Simulation summary

According to AM05, Au$_{4}$MnSe$_{4}$ (space group I$\bar{4}$2m, no. 121) has a magnetic moment of 0.41 μB/atom.

At the DFT-r2SCAN level, hexagonal iron germanide (space group P6/mmm, no. 191) (+0.8% uniaxial strain along [11-20]) shows a magnetic moment of 1.12 μB/atom. In experiments on FeGe (P213), the net moment is 0.5 μB/atom (on a bulk sample).

At the DFT-r2SCAN level, InMnVF$_{6}$ (space group P312, no. 149) (-2.4% uniaxial strain along [11-20]) shows a magnetic moment of 0.78 μB/atom.

According to r2SCAN+rVV10, NiFe$_{3}$O$_{6}$ (space group Cmmm, no. 65) (remark: not the ground state) has a magnetic moment of 0.80 μB/atom.